{"compound": "HfPt2", "space_group": "Cmcm", "method": "MS-B86bl", "mean atomic volume [A^3/atom]": 16.7}
{"compound": "ZnInAlS4", "space_group": "I-4", "system": "-1.5% biaxial strain in the (100) plane", "method": "r2SCAN", "strain-induced change in total energy [meV/atom]": 2.169, "mean biaxial stress (tension positive) [GPa]": -1.045}
{"compound": "KAlSeTe", "space_group": "I212121", "method": "PBEsol", "theoretical VBM–CBM gap [eV]": 2.37}
{"compound": "IrSF", "space_group": "P3m1", "method": "SevenNet-l3i5+D3(BJ) (machine-learned potential)", "wavenumber of the lowest-lying optical phonon at the Brillouin zone centre (negative if imaginary) [cm⁻¹]": 184.0}
{"compound": "L12 FePt3", "space_group": "Pm-3m", "system": "+1.5% uniaxial strain along [110]", "method": "r2SCAN", "remark": "not the ground state", "theoretical VBM–CBM gap [eV]": 0.00}
{"compound": "LaPd4Pt", "space_group": "Cmmm", "method": "PBEsol", "bulk modulus K [GPa]": 160}
{"compound": "Sn2Pt2S7Te", "space_group": "Cm", "method": "LDA", "theoretical lowest direct band-gap energy E_dir [eV]": 0.705}
{"compound": "L12 TiIr3", "space_group": "Pm-3m", "system": "+2% (001) biaxial strain", "method": "PBEsol", "DOS within ~0.2 eV of EF [states/eV per atom]": 0.672, "average band velocity magnitude at EF [10⁵ m/s]": 4.908, "strain-induced change in total energy [meV/atom]": 15.59, "mean biaxial stress (tension positive) [GPa]": 9.021}
{"compound": "Ti2Au", "space_group": "I4/mmm", "method": "vdW-DF-cx", "resistivity–mean free path product in the basal plane [10⁻¹⁶ Ω m²]": 18.72, "ρλ product along [001] [10⁻¹⁶ Ω m²]": 15.72}
{"compound": "Zr4GaO2S", "space_group": "P-6m2", "method": "HSE06", "mean atomic volume [A^3/atom]": 15.1}
{"compound": "ordered CaS0.25Se0.75", "space_group": "P4/mmm", "method": "r2SCAN", "mass density [g/cm3]": 3.494, "average nearest-neighbor distance ⟨dNN⟩ [Å]": 2.909, "length of lattice vector a [Å]": 4.164, "lattice parameter c [Å]": 11.77, "mean Ca-site bond distance (CN = 6) [Å]": 2.944}
{"compound": "Lu3Ag2Al", "space_group": "P-3m1", "method": "LDA", "DOS within ~0.2 eV of EF [states/eV per atom]": 0.672}
{"compound": "Cu5Ga", "space_group": "Cmmm", "method": "LDA", "remark": "doubtful: it includes the strain energy of another functional's geometry", "enthalpy of formation [eV atom⁻¹]": -0.07}
{"compound": "NaMg2InS4", "space_group": "I-42m", "method": "r2SCAN", "mean atomic volume [A^3/atom]": 24.6}
{"compound": "silver zinc phosphate", "space_group": "I-4", "system": "-0.8% (001) biaxial strain", "method": "r2SCAN", "εs": 6.6}
{"compound": "BaHgGa2Al", "space_group": "I-4m2", "method": "PBEsol", "enthalpy of formation [eV atom⁻¹]": -0.43}
{"compound": "FrRbAg2Te2", "space_group": "P-3m1", "method": "HSE06", "theoretical VBM–CBM gap [eV]": 1.20}
{"compound": "Zr2Te", "space_group": "P-3m1", "method": "mBEEF", "mean atomic volume [A^3/atom]": 24.2}
{"compound": "Sc2SbBi", "space_group": "P6_3/mmc", "system": "at a pressure of 2 GPa", "method": "PBEsol", "remark": "without LO-TO splitting", "ω_max(Γ) [cm⁻¹]": 254}
{"compound": "WMoGe2Si2", "space_group": "Amm2", "method": "PBEsol", "vL (polycrystal) [km/s]": 6.774, "transverse wave speed cT in a polycrystalline solid [km/s]": 4.257, "θD from elastic constants [K]": 577.8}
{"compound": "ordered Zr0.5Ti1.5N", "space_group": "Imma", "system": "at a pressure of 4 GPa", "method": "r²SCAN+D3(BJ)", "mean atomic volume [A^3/atom]": 12.8}
{"compound": "AlB2-type TiB2", "space_group": "P6/mmm", "system": "+2.4% biaxial strain in the (10-10) plane", "method": "PET-MAD-S 1.6 (machine-learned potential)", "remark": "without LO-TO splitting", "ω_max(Γ) [cm⁻¹]": 797}
{"compound": "HfNbN2", "space_group": "P6_3/mmc", "system": "at the lattice parameters of HfZrN2", "method": "HSE06", "remark": "doubtful", "DOS within ~0.2 eV of EF [states/eV per atom]": 0.470}
{"compound": "Pb2HgSnSe4", "space_group": "P2/m", "method": "rVV10", "DOS within ~0.2 eV of EF [states/eV per atom]": 0.162}
{"compound": "ScAu4Sn", "space_group": "P6/mmm", "method": "HSEsol", "theoretical VBM–CBM gap [eV]": 0.00}
{"compound": "L12 TiPd3", "space_group": "Pm-3m", "system": "+1% biaxial strain in the (001) plane", "lab value": "unstrained TiPd3 (Pm-3m): volume 13.94 Å³/atom (diffraction)", "method": "SevenNet-l3i5 (machine-learned potential)", "mean atomic volume [A^3/atom]": 15.3}
{"compound": "AgHS", "space_group": "Aem2", "system": "+1.5% (100) biaxial strain", "method": "r²SCAN+D3(BJ)", "mean atomic volume [A^3/atom]": 18.1}
{"compound": "titanium tritelluride", "space_group": "P2_1/m", "method": "rVV10", "bulk modulus K [GPa]": 35}
{"compound": "NbNi3", "space_group": "Pm-3m", "method": "LDA", "magnetic moment per atom [Bohr magnetons per atom]": 0.00}
{"compound": "ordered Si0.5Sn0.5", "space_group": "P6_3mc", "method": "LDA", "mean atomic volume [A^3/atom]": 25.9}
{"compound": "ordered ZrTe0.5S0.5", "space_group": "Pmc2_1", "method": "HSE06", "DOS within ~0.4 eV of EF [states/eV per atom]": 0.293, "G_Hill [GPa]": 50.96, "Hill-averaged Young's modulus [GPa]": 128.2, "ω_max(Γ) of the simulation cell [cm⁻¹]": 359.3, "Poisson's ratio (Hill)": 0.258, "vL (polycrystal) [km/s]": 4.937}
{"compound": "Zr3N4", "space_group": "Fd-3m", "lab value": "Zr3N4 (phase not stated): band gap 2.2 eV (approximate value)", "method": "HSE06", "theoretical VBM–CBM gap [eV]": 1.59}